{"formula": "Ni3Si4", "sg": "P-1", "case": "neutral Si vacancy (6-fold site), 35-atom cell", "xc": "hybrid DFT (HSE06)", "density of states within about 0.4 eV of the Fermi level [states/eV per atom]": 0.274}
{"formula": "As₄CuPdSr₂", "case": "film, in (110) orientation,, thickness t ≈ 8 Å (ordered-cell indices), Ni substitution at the outermost Pd sites", "xc": "DFT (PBEsol)", "work function [eV]": 3.7}
{"formula": "(112̄0)-oriented Pt₂SnU surface", "sg": "P6₃/mmc", "case": "6.2-Å-thick slab", "xc": "DFT (PBEsol)", "magnetic moment [μB per atom]": 0.4}
{"formula": "CaMg6Y", "sg": "P4/mmm", "case": "Zn substituting for Mg (site 1 of 2), 1 in 24", "xc": "DFT (r2SCAN)", "substitution energy [eV]": 0.0}
{"formula": "Cl₂CsCu₂I", "sg": "P2₁/m", "xc": "PET-OMAD-S+D3(BJ) (machine-learned potential)", "volume [Å³ per atom]": 25}
{"formula": "AuBaInZn", "sg": "R3m", "xc": "DFT (r2SCAN)", "lattice constant a [Å]": 4.603, "lattice constant c [Å]": 18.21}
{"formula": "AlLa₁₄Y", "sg": "P4/mmm", "case": "neutral lanthanum vacancy (site 1 of 5), simulation box of 32 atoms", "xc": "rev-vdW-DF2", "density of states within about 0.4 eV of the Fermi level [states/eV per atom]": 1.412}
{"formula": "AlLuO₆Y₂", "sg": "R3̄", "case": "neutral yttrium vacancy, simulation box of 30 atoms", "xc": "r2SCAN+D3(BJ)-ATM", "net spin moment of the cell [μB]": 3, "largest spin moment on one atom [μB]": 0.547}
{"formula": "Pb6Te3Se2S", "sg": "Pmm2", "xc": "GAM", "remark": "doubtful: the cell and its end members may not have kept one structure", "energy of mixing from Pb2TeSe and Pb2TeS in the Pmmm structure [meV/atom]": -8.949}
{"formula": "Zr3Ti3Sn2Si", "sg": "P-62m", "xc": "vdW-DF3-opt1", "density of states within about 0.4 eV of the Fermi level [states/eV per atom]": 0.658}
{"formula": "Cu3Au-type Ir₃Ti", "case": "silver replacing titanium, site fraction 1/8", "xc": "mBEEF", "density of states within about 0.4 eV of the Fermi level [states/eV per atom]": 0.777}
{"formula": "(001)-oriented InSn₂ surface", "sg": "I4/mmm", "case": "14.7-Å-thick slab", "xc": "DFT (r2SCAN)", "work function [eV]": 4.1}
{"formula": "(112̄0)-oriented KO₂Y surface", "sg": "P6₃/mmc", "case": "5.1-Å-thick slab", "xc": "N12-SX", "ionization energy [eV]": 3.6}
{"formula": "AlGa₄Sb₅", "sg": "I4̄m2", "xc": "DFT (r2SCAN)", "electron effective mass [electron masses]": 0.04}
{"formula": "NbMoCo8Al2", "sg": "P3m1", "case": "neutral Co vacancy (site 1 of 4), 36-atom cell", "xc": "DFT (r2SCAN)", "density of states within about 0.4 eV of the Fermi level [states/eV per atom]": 0.916, "spin polarisation near the Fermi level [%]": -38.81, "net spin moment of the cell [μB]": 41.04, "largest spin moment on one atom [μB]": 1.837}
{"formula": "geikielite (MgO₃Ti)", "sg": "R3̄", "case": "chromium replacing magnesium, site fraction 1/14", "xc": "DFT (PBEsol)", "net spin moment of the cell [μB]": 4, "largest spin moment on one atom [μB]": 2.710}
{"formula": "Ga₅IrZr₃", "sg": "P6̄2m", "xc": "HISS", "calculated band gap [eV]": 0.0}
{"formula": "Ba₂IrO₄", "sg": "P4/mmm", "xc": "hybrid DFT (HSE06)", "remark": "not the ground state", "lattice constant a [Å]": 6.077, "lattice constant c [Å]": 3.632}
{"formula": "(110)-oriented LiRhSnZr surface", "sg": "F4̄3m", "case": "4.5-Å-thick slab", "xc": "HISS+SOC", "calculated smallest direct gap [eV]": 0.722}
{"formula": "(100)-oriented CaPt₂ScTi surface", "sg": "I4̄m2", "case": "6.6-Å-thick slab", "xc": "DFT (r2SCAN)", "density of states within about 0.2 eV of the Fermi level [states/eV per atom]": 1.009}
{"formula": "Ge₂SeSn₂Te₃", "sg": "Cm", "case": "bromine replacing tellurium (site 3 of 3), 16.7% Br-doped", "xc": "AM05", "remark": "doubtful: the cells may differ in a second way, such as a distortion that only some of them made, so their differences needn't come from the stated change", "calculated widest gap near the Fermi level [eV]": 0.240}
{"formula": "Si2C", "sg": "I41/amd", "case": "(110) surface, 5.7 Å film", "xc": "DFT-LDA", "work function [eV]": 5.1}
{"formula": "cubic CdF₃Rb", "experiment": "a = 4.398 Å", "xc": "DFT (r2SCAN)", "lattice constant a [Å]": 4.428}
{"formula": "SSe₃SnZr", "sg": "Pm", "xc": "SevenNet-0+D3(BJ) (machine-learned potential)", "shear modulus (Hill average) [GPa]": 15.40, "Young's modulus (Hill average) [GPa]": 39.57, "Poisson's ratio (Hill average)": 0.285}
{"formula": "(101)-oriented Mn₃Si₄ surface", "sg": "I4/mmm", "case": "8.5-Å-thick slab", "xc": "DFT (PBEsol)", "magnetic moment [μB per atom]": 0.4}
{"formula": "In₂LaMg₆", "sg": "P4/mmm", "case": "neutral lanthanum vacancy, 36-atom host supercell, chemical potentials taken from the elemental phases", "xc": "r2SCAN-L", "remark": "doubtful: it includes the strain energy of another functional's geometry", "formation energy [eV]": 3.1}
{"formula": "(010)-oriented In₂Mg₅Sr surface", "sg": "Immm", "case": "8.7-Å-thick slab", "xc": "hybrid DFT (HSE06)", "remark": "doubtful: it includes the strain energy of another functional's geometry", "surface energy [J/m²]": 0.6}
{"formula": "(001)-oriented F₃Nb₂O₂ surface", "sg": "C2/c", "case": "8.1-Å-thick slab", "xc": "DFT (r2SCAN)", "mean distance to the nearest neighbour [Å]": 1.958, "distance between the film's outermost nuclei [Å]": 9.434, "shortest distance between two atoms [Å]": 1.850}
{"formula": "(0001)-oriented Co surface", "sg": "P6/mmm", "case": "10.4-Å-thick slab", "xc": "hybrid DFT (HSE06)", "magnetic moment [μB per atom]": 2.0}
{"formula": "AuCuHfIn", "case": "film, in (110) orientation,, approx. thickness 9 Å, Zn instead of the outermost Cu", "xc": "DFT (PBEsol)", "mean distance to the nearest neighbour [Å]": 2.773, "height between the outermost atoms [Å]": 7.970, "distance from a replaced site to the nearest atom of the rest of the film [Å]": 2.844}
{"formula": "BaMgO₂", "sg": "P4/nmm", "xc": "OFR2", "electron effective mass [electron masses]": 0.52}
{"formula": "GeHf₄Si₃", "sg": "Pm3̄m", "xc": "DFT (PBEsol)", "bulk modulus [GPa]": 128}